Computed values

| Formula | Space group | System | lab value | Functional | Remark | Result |
|---|---|---|---|---|---|---|
| BaGa2Se4 | Cccm | - | - | PET-OMat-S (machine-learned potential) | - | V/N 30.4 Å³ per atom |
| Cs2CaCd2Se4 | C2/m | -3% biaxial strain in the (010) plane | - | DD-r2SCANH | - | theoretical band gap 3.07 eV |
| BaCdOPo | P63mc | - | - | PBEsol | - | theoretical E_g (direct) 0.733 eV |
| CsLaSSe | R3m | - | - | r2SCANh | - | theoretical E_g (direct) 3.442 eV |
| ScAlTa2O8 | Cmmm | - | - | MACE-MPA-0 (machine-learned potential) | - | wavenumber of the lowest-lying optical phonon at the Brillouin zone centre (negative if imaginary) 37.46 cm-1 |
| K2S2O5 | P21/m | - | - | rSCAN | - | theoretical band gap 3.91 eV |
| MnLi5 | Cmmm | - | - | r2SCAN+rVV10 | not the ground state | V/N 19.0 Å³ per atom |
| In4GaAsBi4 | R3m | on the lattice of In4GaAsSb4 | - | HSE06 | - | theoretical band gap 0.00 eV |
| Tl2TeCl2Br4 | I4/m | - | - | revPBE0 | without LO-TO splitting | highest Γ-point phonon frequency 260 cm-1 |
| rhombohedral KNbO3 | R3m | - | highest zone-centre phonon 600 cm⁻¹ (A1(TO) frequency) | r2SCAN | without LO-TO splitting | highest Γ-point phonon frequency 591 cm-1 |
| SiSe2 | P3221 | - | - | LDA | - | wavenumber of the lowest-lying optical phonon at the Brillouin zone centre (negative if imaginary) 34.47 cm-1; average ε_∞ 8.666; long-wavelength refractive index n_∞ averaged over polarisation directions 2.944; birefringence n_∥ − n_⊥ relative to the optic axis 0.337 |
| Ti2ZnSn | P4/mmm | - | - | HSE06 | without LO-TO splitting | highest Γ-point phonon frequency 293 cm-1 |